Calculated properties

Formula  Space group  Case  Functional  Remark  Maximum zone-center phonon frequency (no LO-TO splitting) [cm⁻¹]  expt.
ordered Cs₀.₅Li₀.₅BiO₃  R32  -  SevenNet-0+D3(BJ) (machine-learned potential)  without LO-TO splitting  578  -
In2S3  -  sheet  GGA-PBE  without LO-TO splitting  279  -
ordered InTe₀.₅Se₀.₅  P3m1  -  MACE-MPA-0+D3(BJ) (machine-learned potential)  without LO-TO splitting  204  -
ordered Hf₀.₅Zr₀.₅O₂  P4̄m2  [001], [110] shear strain component = +6.75%  GGA-PBEsol  without LO-TO splitting  660  -
cesium peroxide (CsO)  Immm  -  GGA-PBE  without LO-TO splitting  789  highest zone-centre phonon = 742.5 cm⁻¹ (powder, Raman)
Mo3Fe3In2  R-3m  -  MACE-MPA-0 (machine-learned potential)  without LO-TO splitting  224  -
ordered Ga₀.₅Al₀.₅Sb  P4̄m2  biaxial ε∥ = -1%, (001) plane  GGA-PBE  without LO-TO splitting  321  -
ordered Si₀.₅Ge₀.₂₅Sn₀.₂₅  P3m1  -  GGA-PBE  without LO-TO splitting  370  -
Rb₂NiTe₂  Immm  -  MACE-MPA-0 (machine-learned potential)  without LO-TO splitting  223  -
TiTa7  P2/m  -  EAM (force field)  without LO-TO splitting  235  -
ordered Mg₀.₅Zn₀.₅O  R3m  -  SevenNet-l3i5 (machine-learned potential)  without LO-TO splitting  526  -
potassium fluoride (KF)  Fm3̄m  +2% [001] uniaxial strain, lateral dimensions fixed  r2SCAN+D3(BJ)-ATM  without LO-TO splitting  202  unstrained KF (Fm-3m): highest zone-centre phonon = 185.8 cm⁻¹
HfZrS2Se2  Pm  +2.4% uniaxial strain along [010], other dimensions held  PBE+D3(BJ)  without LO-TO splitting  298  -
ScCrH2  Pmmm  +2% uniaxial strain along [001], other dimensions held  GGA-PBEsol  without LO-TO splitting  1429  -
CoAgAl₂  P3m1  -  EAM (force field)  doubtful: it relaxed to a cell whose proportions differ from the given one's by over 8%; without LO-TO splitting  304  -
Ti₄NbN₅  R3̄m  -  PET-MAD-S 1.6 (machine-learned potential)  without LO-TO splitting  566  -